Calculated properties

## Na₃ScF₂I₄ in I4/mmm, tetragonal
r²SCAN results
mass density: 2.509 g/cm3
mean nearest-neighbor separation: 2.580 angstrom
unit-cell edge length a: 10.35 angstrom
lattice constant c: 8.149 angstrom
average of the 3 shortest interatomic distances from the I site: 2.995 angstrom

## ZrSn₂S₆, sheet
GGA-PBEsol results
EA: 5.7 eV

## CoCuGa₃ in P3m1, trigonal
PET-OMat-S (machine-learned potential) results
ΔH_f: -0.2 eV per atom

## ordered Ti₀.₅Hf₀.₅C in P4/mmm, tetragonal
GGA-PBE results
mean atomic volume: 11 Å3/atom

## caesium tin bromide in Pm-3m, cubic, fixed CsSnI₃ cell
HSE06@PBE results
calculated band gap: 1.8 eV

## cubic cesium triiodogermanate in Pm-3m, cubic
DFT-LDA results
mean atomic volume: 39 Å3/atom
measured: CsGeI3 (R3m): volume = 42.79 Å³/atom (293 K, diffraction)

## NaLiNb₂Se₆ in R32, rhombohedral
SevenNet-0 (machine-learned potential) results
mean atomic volume: 25 Å3/atom

## Cu6InSn in P4/mmm
GGA-PBEsol results
remark: without LO-TO splitting
top zone-centre optical mode: 236 cm-1

## WMoTe4 in P-6m2
rev-vdW-DF2 results
unit-cell edge length a: 3.535 angstrom
lattice constant c: 14.09 angstrom
mass density: 8.606 g/cm3
mean nearest-neighbor separation: 2.734 angstrom
shortest W–neighbor distance in the first coordination shell: 2.737 angstrom
maximum first-shell bond length around tungsten: 2.737 angstrom

## Fe₂CuNi in R-3m, rhombohedral
SevenNet-0 (machine-learned potential) results
bulk modulus K: 157 GPa

## Na₃NbO₈ in I-42m, tetragonal
GGA-PBE results
unit-cell edge length a: 6.215 angstrom
lattice constant c: 8.109 angstrom
mass density: 3.074 g/cm3
mean nearest-neighbor separation: 1.764 angstrom
shortest Na–neighbor distance in the first coordination shell: 2.358 angstrom
maximum first-shell bond length around sodium: 2.403 angstrom

## LiAuCuAl in F-43m, cubic
PET-OMat-S (machine-learned potential) results
remark: without LO-TO splitting
top zone-centre optical mode: 416 cm-1

## ordered CdSe₀.₅Te₀.₅ in R-3m, rhombohedral
SevenNet-l3i5 (machine-learned potential) results
mean atomic volume: 26 Å3/atom

## Li₅Rh₆Ni₂C₄ in Cmmm, orthorhombic
GGA-PBE results
unit-cell edge length a: 7.976 angstrom
length of lattice vector b: 16.69 angstrom
lattice constant c: 2.807 angstrom

## Hf₄SeS₃Te₄, sheet, under an in-plane biaxial strain of +2%
GGA-PBEsol results
strain energy E_s: 7.401 meV per atom
average in-plane stress (tensile positive): 1.447 N/m

## spinel CoNi₂S₄, under biaxial strain of -1.2% in the (001) plane
r²SCAN results
density of electronic states g(E) within roughly 0.4 eV on either side of the Fermi level: 0.468 states/eV per atom
strain energy E_s: 3.526 meV per atom
mean biaxial stress (tension positive): -3.300 GPa

## AgZn in P4/mmm, tetragonal, starting from the P4/mmm structure
rSCAN results
density of electronic states g(E) within roughly 0.2 eV on either side of the Fermi level: 0.232 states/eV per atom
Fermi velocity averaged over the Fermi surface: 14.96 10⁵ m/s

## Nb₂CGa MAX phase
r²SCAN results
ΔH_f: -0.6 eV per atom

## WMoSe₃Te in P3m1, trigonal, uniaxial strain ε = -2.25% along [1-100]
PBE+D3(BJ) results
strain energy E_s: 6.021 meV per atom
uniaxial stress (tension positive): -4.114 GPa

## Pb₂BiNbO₆ in Pmm2, orthorhombic
TPSS results
calculated minimum direct energy gap: 1.729 eV

## In₂AlGaAs₄ in P3m1, trigonal
PBE+D3(BJ) results
remark: doubtful: it includes the strain energy of another functional's geometry
ΔH_f: -0.2 eV per atom

## Fe₂Pt₃Ni₃ in P-4m2, tetragonal, ε_biax = -3% in the (001) plane, all other strains zero
GGA-PBEsol results
density of electronic states g(E) within roughly 0.2 eV on either side of the Fermi level: 0.921 states/eV per atom
spin polarization near the Fermi level: -51.64 %
maximum atom-resolved spin moment: 2.910 Bohr magnetons
strain energy E_s: 41.30 meV per atom
mean biaxial stress (tension positive): -18.66 GPa

## Rb2MnCu3F10 in P-1
PBE+U results
net magnetization: 0.2 μB/atom

## Pb₂SnTiS₆ in Amm2, orthorhombic
GGA-PBEsol results
calculated minimum direct energy gap: 1.301 eV

## Ga₃Al₃As₅Sb in P3m1, trigonal, under biaxial strain of +1% in the (0001) plane
GFN1-xTB (tight binding) results
mean atomic volume: 24 Å3/atom

## ZrAlMo₄N₆ in P-3m1, trigonal
SevenNet-0 (machine-learned potential) results
ΔH_f: -0.7 eV per atom

## NbW₃S₃Se₅ in Pm, monoclinic, under biaxial strain of +2.4% in the (001) plane
PBE+D3(BJ) results
density of electronic states g(E) within roughly 0.4 eV on either side of the Fermi level: 0.239 states/eV per atom
strain energy E_s: 15.68 meV per atom
mean biaxial stress (tension positive): 5.329 GPa

## ordered Hf₀.₅Ti₀.₅Si in Pmc2₁, orthorhombic, uniaxial strain ε = +2.4% along [100]
r²SCAN results
density of electronic states g(E) within roughly 0.2 eV on either side of the Fermi level: 0.238 states/eV per atom

## Zr2FePt3 in R-3m
optB86b-vdW results
remark: doubtful
mean atomic volume: 16 Å3/atom

## Rb₅AgTe₃ in P-62m, hexagonal, P = 4 GPa
GGA-PBEsol results
mean atomic volume: 35 Å3/atom

## La₂ZrTiO₇ in Cmc2₁, orthorhombic, uniaxial strain ε = +1% along [100]
GGA-PBEsol results
mean atomic volume: 14 Å3/atom

## Pb5C4Ge in Imm2
TPSS results
mean atomic volume: 22 Å3/atom